HSE06@PBE predicts that monoclinic aluminum niobate (space group C2/m, no. 12) (-0.5% axial strain in the [100] direction) has a calculated band gap of 5.6 eV.

HSE06@PBE gives LiZnN (space group F-43m) a calculated band gap of 1.9 eV. Experimentally, it has a band gap of 1.98 eV (photoacoustic spectroscopy).